Computed values

Q: What does vdW-DF3-opt2 give for NaTl-type LiIn?
A: The longitudinal velocity of sound is 3.09 km s⁻¹, the shear-wave speed is 1.39 km s⁻¹ and the TD is 145 K.

Q: What does vdW-DF-cx give for marcasite-type RuSb2 (Pnnm, no. 58)?
A: The longitudinal velocity of sound is 5.15 km s⁻¹, the shear-wave speed is 3.04 km s⁻¹ and the TD is 358 K.
When it is measured, the Debye temperature is 359 K (single crystal, calorimetric, specific heat).

Task: estimate the rev-vdW-DF2 result for C15 ZrV2 (Fd-3m).
Answer: longitudinal velocity of sound 4.96 km s⁻¹, shear-wave speed 1.35 km s⁻¹ and TD 180 K
In experiments on it, the Debye temperature is 219 K (Laves phase, calorimetric).

Q: What does PBE give for YNiC2 (Amm2)?
A: The longitudinal velocity of sound is 6.98 km s⁻¹, the shear-wave speed is 4.06 km s⁻¹ and the TD is 577 K.
In experiments on YNiC2 (Cm), the Debye temperature is 582 K (calorimetric, relaxation calorimetry).

Task: estimate the optB86b-vdW result for ZrSiS (P4/nmm, no. 129).
Answer: longitudinal velocity of sound 7.25 km s⁻¹, shear-wave speed 4.36 km s⁻¹ and TD 557 K

Task: estimate the LDA result for stage-1 RbC8.
Answer: longitudinal velocity of sound 9.01 km s⁻¹, shear-wave speed 5.35 km s⁻¹ and TD 384 K
In experiments on it, the Debye temperature is 361.9 K (calorimetric, low-temperature calorimetry).

Q: What does BEEF-vdW give for ZnWO4 (P2/c, no. 13)?
A: The longitudinal velocity of sound is 4.68 km s⁻¹, the shear-wave speed is 2.19 km s⁻¹ and the TD is 314 K.

Q: What does PBE+D3 give for A15 V3Ga?
A: The longitudinal velocity of sound is 5.64 km s⁻¹, the shear-wave speed is 2.01 km s⁻¹ and the TD is 285 K.
Experimentally, it has a Debye temperature of 302 K (calorimetric).

Task: estimate the optB88-vdW result for rocksalt HfN (Fm-3m, no. 225).
Answer: longitudinal velocity of sound 5.95 km s⁻¹, shear-wave speed 3.36 km s⁻¹ and TD 483 K
Measurements on it find a Debye temperature of 291 K (NaCl type, 298 K, diffraction, X-ray Debye-Waller factors).

Q: What does r²SCAN+D4 give for rock-salt KCl (Fm-3m)?
A: The longitudinal velocity of sound is 4.12 km s⁻¹, the shear-wave speed is 2.30 km s⁻¹ and the TD is 235 K.
Experimentally, it has a longitudinal speed of sound of 3.88 km/s (sylvite), a transverse speed of sound of 2.183 km/s (rock salt, single crystal, 297 K, Hill average of single-crystal elastic constants, resonance) and a Debye temperature of 224 K (273 K, from elastic constants).

Q: What does rVV10 give for marokite (CaMn2O4)?
A: The longitudinal velocity of sound is 6.56 km s⁻¹, the shear-wave speed is 3.81 km s⁻¹ and the TD is 558 K.

Q: What does PBE give for hcp Os?
A: The longitudinal velocity of sound is 5.82 km s⁻¹, the shear-wave speed is 3.44 km s⁻¹ and the TD is 467 K.
In the lab, it shows a longitudinal speed of sound of 5750 m/s (polycrystal, 293 K), a transverse speed of sound of 3340 m/s (hcp) and a Debye temperature of 500 K (low-temperature value).

Q: What does revPBE give for rock-salt YS (Fm-3m)?
A: The longitudinal velocity of sound is 5.56 km s⁻¹, the shear-wave speed is 2.97 km s⁻¹ and the TD is 336 K.
Experimentally, it has a longitudinal speed of sound of 5.79 km/s (from the elastic constants, on a single crystal), a transverse speed of sound of 3.18 km/s (from the elastic constants, on a single crystal) and a Debye temperature of 370 K (from elastic constants, calculated from measured sound velocities, sound velocity).

Task: estimate the PBEsol result for antifluorite Mg2Pb.
Answer: longitudinal velocity of sound 3.70 km s⁻¹, shear-wave speed 2.18 km s⁻¹ and TD 241 K
When it is measured, the Debye temperature is 244 K (300 K).

Task: estimate the PBEsol result for α-Sb2Te3.
Answer: longitudinal velocity of sound 3.26 km s⁻¹, shear-wave speed 1.92 km s⁻¹ and TD 193 K
Measurements on it find a longitudinal speed of sound of 2.95 km/s (polycrystal, 300 K, resonant ultrasound), a transverse speed of sound of 1.75 km/s (polycrystal, 300 K, resonant ultrasound) and a Debye temperature of 162 K.

Q: What does vdW-DF-cx give for C15 HfV2?
A: The longitudinal velocity of sound is 4.03 km s⁻¹, the shear-wave speed is 0.603 km s⁻¹ and the TD is 81.3 K.
Experiment gives HfV2 (Fd-3m) a Debye temperature of 187 K (Laves phase, calorimetric).

Task: estimate the r²SCAN result for body-centered cubic K.
Answer: longitudinal velocity of sound 2.45 km s⁻¹, shear-wave speed 1.17 km s⁻¹ and TD 86.2 K
Measurements on it find a longitudinal speed of sound of 2600 m/s, a transverse speed of sound of 1230 m/s, or 1.23 km/s (at 12 MHz) and a Debye temperature of 90 K (approximate, from temperature dependence of 40K recoil-free fraction, Mössbauer f-factor).

Q: What does vdW-DF-cx give for CsCl-type CsI (Pm-3m)?
A: The longitudinal velocity of sound is 2.29 km s⁻¹, the shear-wave speed is 1.37 km s⁻¹ and the TD is 126 K.
In experiments on it, the longitudinal speed of sound is 2.212 km/s (CsCl structure, polycrystal, derived from elastic constants and density, VRH average), the transverse speed of sound is 1.267 km/s (CsCl structure, polycrystal, derived from elastic constants and density, VRH average) and the Debye temperature is 120 K (CsCl type, calorimetric).

Task: estimate the r²SCAN+rVV10 result for LaTi2Al20 (Fd-3m, no. 227).
Answer: longitudinal velocity of sound 7.53 km s⁻¹, shear-wave speed 4.59 km s⁻¹ and TD 586 K

Q: What does BLYP give for KTaO3 (Pm-3m, no. 221)?
A: The longitudinal velocity of sound is 7.09 km s⁻¹, the shear-wave speed is 4.20 km s⁻¹ and the TD is 581 K.
Experimentally, it has a Debye temperature of 594 K (cubic perovskite, from elastic constants, low-temperature limit).

Q: What does BLYP give for PrNi5 (P6/mmm, no. 191)?
A: The longitudinal velocity of sound is 4.86 km s⁻¹, the shear-wave speed is 2.49 km s⁻¹ and the TD is 335 K.
In experiments on PrNi5 (P6/mmm), the Debye temperature is 230 K (hexagonal).

Task: estimate the optB88-vdW result for Laves phase CsBi2 (Fd-3m).
Answer: longitudinal velocity of sound 2.39 km s⁻¹, shear-wave speed 1.19 km s⁻¹ and TD 117 K
As measured, it has a Debye temperature of 123 K (single crystal, calorimetric, low-temperature specific heat).

Q: What does AM05 give for δ-TiN?
A: The longitudinal velocity of sound is 10.2 km s⁻¹, the shear-wave speed is 6.05 km s⁻¹ and the TD is 946 K.
As measured, it has a longitudinal speed of sound of 9.4 km/s (Brillouin scattering), a transverse speed of sound of 5.72 km/s (Brillouin scattering) and a Debye temperature of 636 K (B1, calorimetric, computed per mole of metal atoms only, low-temperature specific heat).

Q: What does optB86b-vdW give for Yb (Fm-3m, no. 225)?
A: The longitudinal velocity of sound is 2.03 km s⁻¹, the shear-wave speed is 1.15 km s⁻¹ and the TD is 104 K.
In experiments on Yb (fcc, Fm-3m), the longitudinal speed of sound is 1820 m/s. In experiments on Yb (α, P63/mmc), the Debye temperature is 118 K (from elastic constants, at 0 K).

Q: What does BEEF-vdW give for CeCo3B2 (P6/mmm)?
A: The longitudinal velocity of sound is 6.45 km s⁻¹, the shear-wave speed is 3.66 km s⁻¹ and the TD is 540 K.
When it is measured, the Debye temperature is 278 K (calorimetric, specific heat).

Q: What does rVV10 give for rhombohedral B4C (R-3m, no. 166)?
A: The longitudinal velocity of sound is 13.8 km s⁻¹, the shear-wave speed is 8.58 km s⁻¹ and the TD is 1438 K.
Experiment gives it a longitudinal speed of sound of 14040 m/s (ceramic, ultrasonic), a transverse speed of sound of 8.897 km/s (polycrystal, ultrasonic) and a Debye temperature of 1480 K (polycrystal, from elastic constants, ultrasonic pulse-echo overlap).

Task: estimate the PBE+D3 result for V4O7 (P-1).
Answer: longitudinal velocity of sound 8.26 km s⁻¹, shear-wave speed 4.27 km s⁻¹ and TD 659 K
Measurements on V4O7 (P-1) find a Debye temperature of 729 K.

Q: What does RPBE give for alpha-CsCl?
A: The longitudinal velocity of sound is 2.13 km s⁻¹, the shear-wave speed is 1.08 km s⁻¹ and the TD is 88.6 K.
In experiments on CsCl (Pm-3m), the longitudinal speed of sound is 2.82 km/s (CsCl type, 286 K, Hill average from single-crystal constants, ultrasonic pulse), the transverse speed of sound is 1.576 km/s (CsCl type, 293 K, Hill average from single-crystal constants, ultrasonic pulse) and the Debye temperature is 166 K.

Task: estimate the r²SCAN+rVV10 result for Ta (Im-3m, no. 229).
Answer: longitudinal velocity of sound 4.22 km s⁻¹, shear-wave speed 2.02 km s⁻¹ and TD 259 K
As measured, it has a longitudinal speed of sound of 4.16 km/s, a transverse speed of sound of 2036 m/s (293 K) and a Debye temperature of 240 K (compiled low-temperature limit).

Q: What does OFR2 give for fcc Sr?
A: The longitudinal velocity of sound is 2.74 km s⁻¹, the shear-wave speed is 1.44 km s⁻¹ and the TD is 123 K.
In the lab, it shows a longitudinal speed of sound of 2780 m/s, or 2.78 km/s (α (Cu type, fcc)), a transverse speed of sound of 1520 m/s and a Debye temperature of 147 K (fcc).

Task: estimate the r²SCAN result for RuIn3 (P4_2/mnm, no. 136).
Answer: longitudinal velocity of sound 4.50 km s⁻¹